{"compound": "P", "space_group": "Pm-3m", "system": "at 5 GPa", "method": "rVV10", "electronic DOS in a window of about ±0.2 eV centered on the Fermi energy [states/eV per atom]": 0.325, "mean Fermi velocity ⟨vF⟩ [10⁵ m/s]": 15.47}
{"compound": "Rb2Cu2STe", "space_group": "Amm2", "system": "-3% uniaxial strain along [010]", "method": "PBEsol", "mean atomic volume [A^3/atom]": 32.6}
{"compound": "InBi2Se4", "space_group": "R-3m", "method": "optB88-vdW", "bulk modulus B [GPa]": 37}
{"compound": "TlH2N", "space_group": "P21/m", "system": "biaxially strained by +1.5% in the (001) plane", "method": "r2SCAN+rVV10", "remark": "doubtful: a label or description may not fit the structure that was computed", "calculated direct band gap [eV]": 1.359}
{"compound": "CaAg6Ge2 (calcium silver germanide)", "space_group": "P4/mmm", "system": "biaxially strained by -1% in the (001) plane", "method": "r2SCAN", "electronic DOS in a window of about ±0.2 eV centered on the Fermi energy [states/eV per atom]": 0.280, "energy relative to the unstrained structure [meV per atom]": 1.185, "half-trace of the in-plane stress tensor (compression negative) [GPa]": -0.853}
{"compound": "Ga2In2N3As", "space_group": "P3m1", "system": "-1.6% uniaxial deformation along [0001]", "method": "r2SCAN", "a [Å]": 3.584, "c lattice constant [Å]": 11.51, "mass per unit volume [g cm⁻³]": 6.303, "average nearest-neighbor distance ⟨dNN⟩ [Å]": 2.063, "shortest N–neighbor distance in the first coordination shell [Å]": 1.925, "longest N–neighbour distance in the first coordination sphere [Å]": 2.174}
{"compound": "EuCu4Sn2 intermetallic", "space_group": "I4/mcm", "method": "PBEsol", "calculated band gap [eV]": 0.00}
{"compound": "Pd3AgCu2Au2 intermetallic", "space_group": "R3m", "system": "with the lattice vectors of Ni3AgCu2Au2", "method": "r2SCAN", "electronic DOS in a window of about ±0.2 eV centered on the Fermi energy [states/eV per atom]": 0.316}
{"compound": "CrAu5 intermetallic", "space_group": "Pm", "method": "PBEsol", "electronic DOS in a window of about ±0.4 eV centered on the Fermi energy [states/eV per atom]": 0.409, "largest atomic spin magnetic moment [μB]": 3.559}
{"compound": "Ni3B2 (nickel boride)", "space_group": "P4/mbm", "system": "pressure: 6 GPa", "method": "PBEsol", "calculated band gap [eV]": 0.00}
{"compound": "Pb2LaNbO6 (lead lanthanum niobium oxide)", "space_group": "C2/m", "method": "MACE-MPA-0 (machine-learned potential)", "G_Hill [GPa]": 38.07, "E_Hill [GPa]": 101.0, "Hill-averaged Poisson ratio": 0.327, "speed of sound (longitudinal, polycrystalline) [km/s]": 4.369, "polycrystalline shear wave velocity [km/s]": 2.217, "Debye temperature ΘD from the average sound velocity [K]": 294.1}
{"compound": "Ag2ZnAsSeS3", "space_group": "Cc", "method": "PBEsol", "ΔHf [eV/atom]": -0.17}
{"compound": "Ta2O5", "space_group": "Pbam", "system": "+2% uniaxial strain along [100]", "method": "PET-OMAD-S+D3(BJ) (machine-learned potential)", "remark": "doubtful: it relaxed to a cell whose proportions differ from the given one's by over 8%", "mean atomic volume [A^3/atom]": 16.5, "expt.": "unstrained Ta2O5 (Pmmm): volume = 12.73 Å³/atom (diffraction)"}
{"compound": "Rb3NbO4 (rubidium niobium oxide)", "space_group": "I-42m", "method": "BEEF-vdW", "reciprocal of the direction-averaged inverse hole effective mass [mₑ]": 4.624, "G_Hill [GPa]": 7.49, "E_Hill [GPa]": 20.56, "elastic stiffness c11 [GPa]": 37.38, "elastic stiffness c12 [GPa]": 19.88}
{"compound": "Rb4HgP2 (rubidium mercury phosphide)", "space_group": "R-3m", "method": "MS2", "remark": "doubtful: it includes the strain energy of another functional's geometry", "ΔHf [eV/atom]": -0.39}
{"compound": "RbPbBi", "space_group": "P63mc", "method": "r2SCAN", "mass per unit volume [g cm⁻³]": 6.502, "average nearest-neighbor distance ⟨dNN⟩ [Å]": 3.290, "a [Å]": 4.710, "c lattice constant [Å]": 13.34, "average distance from the Pb site to its 3 nearest neighbors [Å]": 3.091}
{"compound": "Te3As4", "space_group": "R-3m", "system": "biaxially strained by +2.4% in the (0001) plane", "method": "r2SCAN+D3(BJ)", "energy relative to the unstrained structure [meV per atom]": 9.047, "half-trace of the in-plane stress tensor (compression negative) [GPa]": 2.348}
{"compound": "Sc3Fe2RuSi3", "space_group": "Amm2", "system": "-3.6% biaxial strain in the (001) plane", "method": "PBEsol", "calculated band gap [eV]": 0.00}
{"compound": "BaTeCl6", "space_group": "C2", "method": "r2SCAN", "mean atomic volume [A^3/atom]": 30.8}
{"compound": "LaCrC2 (lanthanum chromium carbide)", "space_group": "Amm2", "system": "spin spiral, turn angle 120°", "method": "SOGGA", "net magnetic moment μ [μB/atom]": 0.00}
{"compound": "HgSiCl6", "space_group": "R-3", "method": "r2SCAN-L", "reciprocal of the direction-averaged inverse hole effective mass [mₑ]": 1.516}
{"compound": "ordered In0.6Ga0.4Sb", "space_group": "I-4m2", "system": "strained +1.5% in shear between [110] and [001]", "method": "HSE06", "calculated band gap [eV]": 0.26}
{"compound": "GaIn4P4As", "space_group": "I-4m2", "method": "WC", "mean atomic volume [A^3/atom]": 25.3}
{"compound": "Nb10V", "space_group": "C2/m", "method": "HSE06", "ΔHf [eV/atom]": 0.02}
{"compound": "BaCuSO", "space_group": "Pmmm", "system": "+1.5% uniaxial strain along [001], other dimensions held", "method": "AM05", "electronic DOS in a window of about ±0.2 eV centered on the Fermi energy [states/eV per atom]": 0.455, "mean Fermi velocity ⟨vF⟩ [10⁵ m/s]": 4.085}
{"compound": "CuTa2Sb3 (copper tantalum antimonide)", "space_group": "P-4m2", "method": "MACE-MPA-0 (machine-learned potential)", "remark": "without LO-TO splitting", "ω_max(Γ) [cm-1]": 180}
{"compound": "BiAl2Rb2AsH2", "space_group": "Pm", "system": "-0.8% uniaxial deformation along [010]", "method": "PBEsol", "energy relative to the unstrained structure [meV per atom]": 0.291, "applied uniaxial stress (σ > 0 for tension) [GPa]": -0.430}
{"compound": "TaSe2", "space_group": "R-3m", "system": "-1.6% biaxial strain in the (0001) plane", "method": "rev-vdW-DF2", "electronic DOS in a window of about ±0.2 eV centered on the Fermi energy [states/eV per atom]": 0.524, "mean Fermi velocity ⟨vF⟩ [10⁵ m/s]": 5.374, "energy relative to the unstrained structure [meV per atom]": 5.317, "half-trace of the in-plane stress tensor (compression negative) [GPa]": -2.452}
{"compound": "L12 Rh3V", "system": "+1.6% (001) biaxial strain, out-of-plane dimension fixed", "method": "r2SCAN", "average nearest-neighbor distance ⟨dNN⟩ [Å]": 2.694, "shortest V–neighbor distance in the first coordination shell [Å]": 2.694, "longest V–neighbour distance in the first coordination sphere [Å]": 2.715}
{"compound": "IrAsO4", "space_group": "C2/c", "method": "PBEsol", "ΔHf [eV/atom]": -0.96}
{"compound": "VCsAs2S7", "space_group": "C2", "method": "HSE06", "net magnetic moment μ [μB/atom]": 0.18}
{"compound": "Hf3Si5C8", "space_group": "P3m1", "method": "PET-OMAD-S (machine-learned potential)", "bulk modulus B [GPa]": 176}